Computed values

formula & symmetry & system & method & remark & V/N [Å^3/atom] & experiment \\
\hline
MgCd4S4Te & R3m & +2.4% uniaxial strain along [0001] & DFT-r2SCAN & - & 26.9 & - \\
Ni3Ag3Sn2 & P4mm & under biaxial strain of -3.6% in the (001) plane & DFT-PBEsol & - & 15.0 & - \\
AgGa4AlSe8 & P-42m & - & DFT-r2SCAN & - & 25.0 & - \\
Sc2AuGa3 & P3m1 & - & OFR2 & - & 17.9 & - \\
SrTiV2O8 & P-3m1 & under biaxial strain of +2.4% in the (11-20) plane & PET-OMat-S (machine-learned potential) & - & 15.7 & - \\
Hf2RuPdBi2 & I-42d & - & PET-MAD-S 1.6 (machine-learned potential) & - & 21.8 & - \\
Mn3Co2Ni7 & Pmmm & at 4 GPa & MACE-MPA-0 (machine-learned potential) & - & 11.2 & - \\
AuBiO2 & P63/mmc & - & MACE-MPA-0 (machine-learned potential) & - & 18.7 & - \\
Mo2IrO6 & P-3m1 & - & rMS-RPBEl & not the ground state & 10.1 & - \\
YTiZr6Cu4 & I4mm & - & MACE-MPA-0 (machine-learned potential) & - & 19.6 & - \\
Sr3Ru2O7 & I4/mmm & -1.6% biaxial strain in the (001) plane & DFT-r2SCAN & - & 12.9 & unstrained Sr3Ru2O7 (I4/mmm): volume = 12.96 Å³/atom (diffraction) \\
Fe2Pd6Au & Fmmm & opposite spins on successive (100) layers & DFT-PBEsol & - & 14.3 & - \\
LuVO3 & Pnma & - & PET-OMat-S (machine-learned potential) & - & 11.2 & - \\
NbSeS & P-3m1 & ordering with P-3m1 symmetry, 38% of pairs unlike & rev-vdW-DF2 & - & 20.2 & - \\
PtPd2Al & Fmmm & +1% uniaxial strain parallel to [100] & EAM (force field) & doubtful & 14.9 & - \\
W6PtRh & P4/mmm & - & MACE-MPA-0 (machine-learned potential) & - & 15.6 & - \\
C14H10N4O4 & P-1 & - & rVV10 & - & 10.2 & volume = 10.53 Å³/atom (298 K, diffraction) \\
TiAlO3 & Pnma & -1.5% uniaxial strain parallel to [010] & DFT-PBEsol & - & 8.9 & - \\
In6WO12 & R-3 & - & DFT-r2SCAN & - & 12.4 & volume = 12.19 Å³/atom (diffraction) \\
C4H12CuN2O4 & P21/c & - & r2SCAN+D3(BJ) & - & 8.1 & volume = 8.71 Å³/atom (295 K, diffraction) \\
SmLuSi & I4/mmm & - & DFT-PBEsol & - & 25.1 & - \\
Co2Pt2Cu & Imm2 & - & PET-OMat-S (machine-learned potential) & - & 13.2 & - \\
Zr3Ir2PdGaAl2 & Amm2 & - & DFT (LDA) & - & 16.7 & - \\
MgLa2Zn3Al4 & P-4m2 & - & DFT-PBEsol & - & 20.3 & - \\
BaVP2 & P4/nmm & - & DFT-r2SCAN & doubtful & 24.6 & - \\
Nb2Os3Co & R-3m & - & DFT-r2SCAN & - & 15.0 & - \\
In5GaAl2Sb8 & Cm & under biaxial strain of +2% in the (001) plane & DFT-PBEsol & - & 25.8 & - \\
In3Ga2BSb6 & P3m1 & under biaxial strain of +2% in the (11-20) plane & DFT-PBEsol & - & 30.3 & - \\
SrRuCuZn & R3m & - & DFT-r2SCAN & - & 21.2 & - \\
Rb2SnCl4 & C2/m & - & WC & - & 31.4 & - \\
MnFe4Al3 & P4/mmm & - & HISS & doubtful: it relaxed to a cell whose proportions differ from the given one's by over 8% & 14.0 & - \\
La4Zn2Al & R-3m & - & MACE-MPA-0 (machine-learned potential) & - & 29.1 & - \\